First-principles data

orthorhombic CdGaON (Pca2_1, #29), C_N center by r²SCAN with HSE06 band edges (remark: further charges may be stable) -> no-phonon line energy for hole trapping by the defect in charge state -1 1.26 eV, structural relaxation energy after a defect of charge -1 captures a hole 0.38 eV, ⟨ħω⟩ (h⁺ capture, initial q = -1) 48 meV, lower bound on the Huang–Rhys factor S for hole capture in charge state -1 7.8, classical barrier for nonradiative hole capture in charge state -1 0.51 eV, luminescence peak if a centre of charge -1 captures a hole radiatively 0.88 eV
baddeleyite (ZrO2), La_Zr–Al_Zr center by r²SCAN -> metastable (−/2−) charge transition level above the VBM 0.90 eV
bixbyite Y2O3 by r²SCAN -> V/N 14.9 A^3/atom [experimental value: volume = 14.87 Å³/atom (diffraction)]
Mg2PdO4 (Cmmm), (010) surface, ending in half a plane of PdO2 over O, from the bulk band edges by r²SCAN -> electron affinity 4.67 eV